Ba3MgTa2O9 in P-3m1, #164 was studied in r2SCAN0, where its lattice parameter along the a axis equals 5.752 Å and its lattice parameter c equals 7.070 Å. In experiments on it, a = 5.774, c = 7.095 Å (hexagonal perovskite, ceramic, 298 K).
hexagonal graphite (C) was studied in optB86b-vdW, where its lattice parameter along the a axis equals 2.467 Å and its lattice parameter c equals 6.640 Å. When C (P63/mmc) is measured, a = 2.46, c = 6.708 Å (2H graphite).
hydrophilite (CaCl2) was studied in r2SCAN, where its lattice parameter along the a axis equals 6.286 Å, its b-axis lattice constant equals 6.490 Å and its lattice parameter c equals 4.166 Å. In the lab, it shows a = 6.24, c = 4.2 Å (on the paper's own axes).
tetragonal USi2 was studied in r2SCAN0, where its lattice parameter along the a axis equals 3.960 Å and its lattice parameter c equals 14.669 Å. In experiments on it, a = 3.922, c = 14.154 Å (diffraction).